GFN1-xTB (tight binding) run on rock-salt GaN (Fm-3m) finished: shear modulus (Hill average) = 68.70 GPa, Young's modulus (Hill average) = 172.5 GPa, energy relative to the wurtzite structure = 383.9 meV/atom, Poisson's ratio (Hill average) = 0.255, longitudinal speed of sound in a polycrystal = 5.745 km/s, transverse speed of sound in a polycrystal = 3.293 km/s [measured: GaN (P63mc): shear modulus = 120 GPa (isotropic average), Poisson's ratio = 0.18 (single crystal, 298 K), transverse speed of sound = 4.44 km/s (from the single-crystal elastic constants); GaN (wurtzite, P63mc): Young's modulus = 287 GPa, longitudinal speed of sound = 8 km/s]
GGA-PBE run on RbCuAlN2 (P-4m2), +0.5% biaxial strain in the (001) plane finished: lattice constant a = 3.703 Å, lattice constant c = 6.326 Å, density = 3.905 g/cm³, mean distance to the nearest neighbour = 2.203 Å, shortest distance from Cu to its first shell of neighbours = 1.988 Å, longest distance from Cu to its first shell of neighbours = 1.988 Å